DFT results

Within PBEsol, chalcopyrite AgGaS2 [#122] is found to have a mean atomic volume of 21.0 Å3/atom. Experimentally, it has a volume of 21.30 Å³/atom (diffraction).
Within PBEsol, SrSnSe2 [#8] is found to have a mean atomic volume of 28.3 Å3/atom.
Within vdW-DF3-opt2, TiIrBi [#216] is found to have a mean atomic volume of 20.5 Å3/atom.
Within HSE06, L12 ZrRh3 [#221] (+2.4% biaxial strain in the (111) plane) is found to have a mean atomic volume of 15.5 Å3/atom. Measurements on unstrained ZrRh3 (Pm-3m) find a volume of 14.68 Å³/atom (diffraction).